Q: What does MACE-MPA-0+D3(BJ) (machine-learned potential) give for ordered In0.5Ga1.5O3 in #8?
A: The volume per atom is 11.6 Å³/atom.

Q: What does PBE give for CaCdAsI in #25?
A: The volume per atom is 39.8 Å³/atom.

Task: estimate the PBE+D3(BJ) result for Sb2Se3 in Pnma.
Answer: volume per atom 26.3 Å³/atom
Experiment gives it a volume of 26.92 Å³/atom (diffraction).

Q: What does PBE give for MgMnS2 in #8 (remark: not the ground state)?
A: The volume per atom is 18.0 Å³/atom.